Calculated properties

Q: What does DFT-PBE give for quartz-type beryllium fluoride (P3₁21, No. 152) (remark: doubtful)?
A: The hole effective mass (harmonic mean over directions) is 7.349 m_0.

Task: estimate the PBE+D3 result for defect chalcopyrite zinc indium telluride (+1.6% (001) biaxial strain).
Answer: strain energy E_s 2.143 meV/atom and mean in-plane stress σ_∥ (positive = tensile) 0.615 GPa

Q: What does DFT-PBEsol give for orthorhombic NiSi (nickel monosilicide) (Pmmn, No. 59) (+1.2% (100) biaxial strain)?
A: The mean atomic volume is 11 Å3/atom.
When unstrained NiSi (Pnma) is measured, the volume is 12.15 Å³/atom (diffraction).

Task: estimate the r2SCAN+D3(BJ) result for trigonal PbHg₂SnO₅ (P3m1, No. 156).
Answer: cell length a 3.335 Å, lattice constant c 14.62 Å, D_calc 9.514 g/cm³ and average nearest-neighbor distance 2.256 Å

Q: What does DFT (LDA) give for fcc lead?
A: The mean atomic volume is 30 Å3/atom.
Experiment gives it a volume of 30.33 Å³/atom (diffraction).

Q: What does DFT-PBE give for monoclinic FeGa₁₃ (C2/m, No. 12)?
A: The electronic DOS in a window of about ±0.4 eV centered on the Fermi energy is 0.417 states/eV per atom.

Q: What does MACE-MPA-0+D3(BJ) (machine-learned potential) give for tetragonal ordered Hf₀.₅Zr₀.₂₅Ti₀.₂₅O₂ (P4̄2m, No. 111) (uniaxially strained by +0.8% along [100])?
A: The strain energy E_s is 0.697 meV/atom and the uniaxial stress (+ tensile, − compressive) is 2.506 GPa.

Q: What does Vashishta (force field) give for InP (indium phosphide) (+2% (001) biaxial strain) (remark: without LO-TO splitting)?
A: The highest optical phonon frequency at Γ is 306 cm^-1.
In experiments on unstrained InP (zinc blende, F-43m), the highest zone-centre phonon is 305 cm⁻¹ (single crystal, 300 K, Raman scattering).